First-principles data

With OFR2, we obtain for B2 IrAl [Pm-3m] (+1.5% uniaxial strain along [001], other dimensions held) a strain energy Es of 3.301 meV atom⁻¹ and a uniaxial stress σ (positive in tension) of 4.733 GPa.

Calculations on MgCd4Zn3Se8 [P3m1] with PET-MAD-S 1.6 (machine-learned potential) yield a ΔHf of -0.87 eV per atom.

With PET-OMat-S (machine-learned potential), we obtain for Cu2Hf3Si4 [C2/m] a VRH shear modulus G of 67.99 GPa, a Young's modulus E in the Hill approximation of 176.9 GPa, a Hill-averaged Poisson ratio of 0.301, an isotropic aggregate VP of 5.090 km/s, a transverse sound velocity vt of the polycrystalline aggregate of 2.717 km/s and a Debye temperature ΘD from the average sound velocity of 362.2 K.

Calculations on RbTaP2O8 [C2/m] with HSE06+BSE yield a binding energy E_bind of the lowest momentum-direct exciton of 1.313 eV, a first bright exciton energy EX of 4.152 eV and a refractive index at 589 nm including excitonic effects of 1.805.

Calculations on fluorite-type GeO2 with rev-vdW-DF2 yield a mean atomic volume of 9.2 A^3/atom. As measured, GeO2 (P42/mnm) has a volume of 9.22 Å³/atom (diffraction).

Calculations on CoAu7Si2 [I4/mmm] with MACE-MPA-0 (machine-learned potential) yield a bulk modulus B of 117 GPa.

With DFT-r2SCAN, we obtain for Cd3Hg2ZnSe6 [P3m1] an elastic tensor component C33 of 90.66 GPa, an elastic tensor component C44 of 12.90 GPa, a Hill-averaged Poisson ratio of 0.368, an isotropic aggregate VP of 3.393 km/s, a transverse sound velocity vt of the polycrystalline aggregate of 1.550 km/s and a Debye temperature ΘD from the average sound velocity of 171.2 K.

Calculations on YTaO4 [P-4m2] (at 5 GPa) with DFT-PBEsol yield a theoretical minimum vertical band gap of 2.810 eV. Experimentally, YTaO4 (C2/c) at ambient pressure has a band gap of 5.0 eV (transmittance).

Calculations on Zr2SnS2Se4 [P3m1] with rev-vdW-DF2 (remark: doubtful: it includes the strain energy of another functional's geometry) yield a ΔHf of -1.13 eV per atom.

With DFT (LDA), we obtain for ZnNi5 [P-62m] a DOS near EF (about ±0.2 eV) of 1.556 states/eV per atom, a spin polarization near the Fermi level of -62.67 % and a largest atomic spin magnetic moment of 0.372 Bohr magnetons.

Calculations on TaPt5 [P-62m] with AM05 (remark: doubtful: it includes the strain energy of another functional's geometry) yield a ΔHf of -0.48 eV per atom.

With DFT-r2SCAN, we obtain for Ru2BiO6 [P-31m] an optical reflectivity at a wavelength of 589 nm of 15.75 %, a n at 589 nm of 2.113, an optical extinction coefficient at a wavelength of 589 nm of 0.585, a n at 193 nm of 2.197 and an optical extinction coefficient at a wavelength of 193 nm of 1.742.